1. VSi5C6 (P-4m2, no. 115): r2SCAN meta-GGA density of states N(E) averaged over approximately EF ± 0.4 eV 0.191 states/eV per atom
2. intermetallic CaSnPb2 (P4/mmm, no. 123): AM05 formation energy -0.39 eV/atom
3. ordered Cd0.2Hg0.8S (I-4m2, no. 119): MACE-MPA-0 (machine-learned potential) cell volume per atom 27.0 Å³ per atom
4. Y2OSe2 (Pnma): DFT (PBEsol) calculated bandgap 1.58 eV
5. intermetallic MnCoPb (F-43m, no. 216): DFT (PBE) density of states N(E) averaged over approximately EF ± 0.2 eV 0.974 states/eV per atom, average band velocity magnitude at EF 2.694 10⁵ m/s, spin polarisation in the vicinity of the Fermi level -53.21 %, maximum local spin moment 3.295 Bohr magnetons
6. wurtzite BP (P63mc): HSE06@PBE calculated bandgap 1.59 eV; vs measured: BP (F-43m): band gap 2.0 eV (300 K)
7. ordered In0.6Al0.4As0.8Sb0.2 (Cm, no. 8): PET-OMAD-S (machine-learned potential) frequency of the lowest Γ-point optical mode (negative values denote imaginary frequencies) 44.69 1/cm
8. intermetallic LaNiAl2 (Cmmm, no. 65): DFT (PBEsol) formation energy -0.52 eV/atom
9. WReS3Se (P3m1): MACE-MPA-0 (machine-learned potential) (remark: doubtful: it includes the strain energy of another functional's geometry) formation energy -0.49 eV/atom
10. Sr2ScNbO6 (strontium scandium niobium oxide) (P4/mmm, no. 123): PW91 cell volume per atom 13.8 Å³ per atom
11. ordered Sn0.125Si0.375Ge0.5 (Amm2, no. 38), -2.4% biaxial strain in the (010) plane: HSE06 hybrid DFT calculated direct band gap 0.293 eV
12. ordered Cd0.25Zn0.75S0.75Se0.25 (R3m, no. 160): DFT (PBEsol) elastic modulus C13 44.28 GPa, elastic modulus C33 119.7 GPa, elastic modulus C44 23.48 GPa, Voigt-Reuss-Hill Poisson ratio ν_VRH 0.330, polycrystalline P-wave velocity 4.750 km s⁻¹, polycrystalline transverse sound velocity 2.392 km s⁻¹
13. Hf4PtSi3 (Pm), +1.5% biaxial strain in the (001) plane: DFT (PBE) calculated bandgap 0.00 eV
14. Ag6ZnAl (P4/mmm): PET-OMAD-S (machine-learned potential) formation energy -0.06 eV/atom
15. CoPbAsO5 (C2/m, no. 12): PBE+U maximum local spin moment 2.940 Bohr magnetons
16. Hf8C5 (R-3m), on the lattice of Ti8C5: DFT (PBE) density of states N(E) averaged over approximately EF ± 0.4 eV 0.361 states/eV per atom
17. ordered ZnSe0.4Te0.6 (I-4m2, no. 119), +3% uniaxial strain along [001]: HSE06 hybrid DFT calculated bandgap 1.75 eV
18. pseudocubic In2CdSe4, -1.2% uniaxial strain along [100]: DFT (PBEsol) cell volume per atom 28.2 Å³ per atom
19. K2PdO2 (potassium palladium oxide) (Immm, no. 71): DFT (PBEsol) static k value 8.3
20. Ir2Ni2GeSi (P-6m2): PET-OMat-S (machine-learned potential) cell volume per atom 12.8 Å³ per atom
21. HfTiCN (P4/mmm, no. 123): r2SCAN meta-GGA (remark: without LO-TO splitting) highest phonon wavenumber at q = 0 (without LO–TO splitting) 606 1/cm
22. NbZrP (niobium zirconium phosphide) (Pnma, no. 62): DFT (PBEsol) calculated bandgap 0.00 eV
23. Li4GeCS6 (Cm, no. 8): PBE+D3(BJ) (remark: doubtful) me* 0.72 m_0
24. AgInSe2 (silver indium selenide) (I4_1/amd, no. 141): DFT-LDA density of states N(E) averaged over approximately EF ± 0.2 eV 0.261 states/eV per atom, energy relative to the I-42d phase 2.54 meV per atom
25. LaScO3 (P3m1): DFT (PBE) me* 1.04 m_0
26. WZr2SnS8 (C2/m): DFT (PBE) density 4.343 g/cm³, avg. NN distance rNN 2.488 Å, lattice parameter a 12.17 Å, b lattice parameter 7.344 Å, c-axis length 7.496 Å, β (conventional cell) 122.2 °
27. GaBPSb (P3m1), +1.6% biaxial strain in the (10-10) plane: PET-MAD-S 1.6 (machine-learned potential) (remark: without LO-TO splitting) highest phonon wavenumber at q = 0 (without LO–TO splitting) 649 1/cm
28. intermetallic CoNiCu2 (P3m1, no. 156): DFT (PBE) magnetic moment per atom 0.46 Bohr magnetons per atom
29. Al2CdSe2Te2 (P1, no. 1): PET-OMAD-S (machine-learned potential) cell volume per atom 28.3 Å³ per atom
30. anatase HfO2 (I4_1/amd, no. 141), at 9 GPa: r2SCAN meta-GGA density 8.796 g/cm³, avg. NN distance rNN 2.024 Å, min. NN distance for Hf 2.024 Å; vs measured: HfO2 (phase not stated) at ambient pressure: density 10.2 g/cm³
31. BaAs2 (barium arsenide) (P6/mmm, no. 191), on the lattice of BaSi2: r2SCAN meta-GGA density of states N(E) averaged over approximately EF ± 0.2 eV 0.320 states/eV per atom
32. Al2O3 (R-3), -4.5% biaxial strain in the (0001) plane, other dimensions held: DFT (PBE) avg. NN distance rNN 1.808 Å, minimum first-shell coordination distance d_min of O 1.790 Å, longest O–X distance (X = first-shell neighbor) 1.981 Å